compound & symmetry & case & theory & remark & result & experimental value \\
\hline
NbF$_{5}$ & C2/m & - & MACE-MPA-0 (a learned potential that was trained on PBE), at its own relaxed structure and not DFT's & - & volume 18.0 Å³/atom & volume 14.72 Å³/atom (diffraction) \\
IrSe$_{2}$ & Pnma & - & MS2 & - & formation energy -0.31 eV/atom & - \\
CsErZnSe3 & Cmcm & - & optB86b-vdW & - & formation energy -1.46 eV/atom & - \\
D023 HfAl$_{3}$ & - & - & r²SCANh & - & lattice constant a 3.972 Å; lattice constant c 17.059 Å & a = 3.988, c = 17.157 Å (diffraction) \\
C15 ZrCr$_{2}$ & - & - & optB88-vdW & - & net magnetic moment 0.00 μB/atom & - \\
smithsonite (ZnCO3) & R-3c & - & rVV10 & - & formation energy -1.53 eV/atom & formation enthalpy -813 kJ/mol, or -1.69 eV/atom (298 K) \\
YbTe & Fm-3m & - & PBE0 & - & computed least direct gap 2.46 eV & - \\
Na$_{2}$Mg(CO$_{3}$)$_{2}$ & R-3 & - & AM05 & - & bulk modulus 62 GPa & bulk modulus 68.6 GPa (single crystal, synchrotron single-crystal XRD in a diamond-anvil cell) \\
zincblende HgTe & - & - & GGA-PBE & - & formation energy -0.17 eV/atom & formation enthalpy -33.9 kJ/mol (298 K) \\
eta-carbide-type Ti$_{4}$Ni$_{2}$O & - & - & HSE & - & lattice constant a 11.272 Å & a = 11.3 Å (E9_3) \\
scheelite-type SrMoO$_{4}$ & - & - & GGA-PBEsol & of the electrons alone, at long wavelengths & refractive index 1.94; birefringence 0.00743 & refractive index 1.91 (at 589 nm) \\
YAH (YAlO$_{3}$) & - & - & r²SCAN+rVV10 & - & volume 11.7 Å³/atom & volume 12.34 Å³/atom (diffraction) \\
ZrAu$_{2}$ & I4/mmm & - & rVV10 & - & net magnetic moment 0.06 μB/atom & - \\
FeAl2O4 & Fd-3m & - & rev-vdW-DF2 & - & formation energy -2.57 eV/atom & formation enthalpy -470 kcal/mol, or -2.91 eV/atom (298 K) \\
chalcostibite CuSbS2 & Pnma & - & r²SCAN & - & volume 21.0 Å³/atom & volume 20.69 Å³/atom (diffraction) \\
Cs$_{2}$Cd$_{3}$Te$_{4}$ & Ibam & - & MS2 & - & formation energy -0.74 eV/atom & - \\
L21 Rh$_{2}$MnSn & - & - & HSE06+D3 & - & net magnetic moment 1.28 μB/atom & saturation moment per atom 0.775 μB (L21, spontaneous magnetisation at 4.2 or 5 K) \\
HfAu3 & Pmmn & - & vdW-DF3-opt2 & - & volume 17.9 Å³/atom & - \\
Ba(N3)2 & P21/m & - & r²SCAN & of the electrons alone, at long wavelengths & birefringence 0.309 & - \\
ZnB12O14(OH)10 & P21/c & - & HSE & - & lattice constant a 11.638 Å; lattice constant b 8.610 Å; lattice constant c 8.707 Å; cell angle β 102.13 degrees & - \\
monoclinic ZnWO$_{4}$ & - & on the r2SCAN structure & RPA & - & cohesive energy 5.31 eV per atom & - \\
alpha-SrSiO3 & C2/c & - & r²SCAN+rVV10 & - & volume 14.7 Å³/atom & volume 14.87 Å³/atom (293 K, diffraction) \\
LuCd$_{4}$O(BO$_{3}$)$_{3}$ & Cm & - & GGA-PBEsol & - & formation energy -2.05 eV/atom & - \\
Na$_{2}$Ti$_{6}$O$_{13}$ & C2/m & - & rev-vdW-DF2 & - & lattice constant a 15.125 Å; lattice constant b 3.739 Å; lattice constant c 9.221 Å; cell angle β 98.83 degrees & - \\
alpha-GeSe & - & - & GGA-PBE & of the electrons alone, at long wavelengths & refractive index 3.79; birefringence 0.306 & refractive index 4.25 (at 589 nm) \\
InI & Cmcm & on the r2SCAN+rVV10 structure & G0W0 from HSE06 & - & computed least direct gap 2.11 eV & - \\
half-Heusler DyNiSb & - & - & GGA-PBEsol & - & volume 20.4 Å³/atom & volume 20.92 Å³/atom (diffraction) \\
zircon-type LuPO$_{4}$ & I4$_{1}$/amd & - & rVV10 & - & formation energy -3.10 eV/atom & formation enthalpy -1956 kJ/mol (powder, 298.15 K, oxide-melt solution calorimetry) \\
Ba$_{3}$V$_{4}$O$_{13}$ & C2/c & - & DFT-LDA & - & formation energy -2.99 eV/atom & - \\
Ba2CuTeO6 & C2/m & - & LAK & - & spin moment of Cu 0.69 μB & - \\
baddeleyite (ZrO$_{2}$) & - & - & revPBE & - & volume 12.2 Å³/atom & volume 11.88 Å³/atom (diffraction) \\
Hf3Si2 & P4/mbm & - & AM05 & - & formation energy -0.89 eV/atom & - \\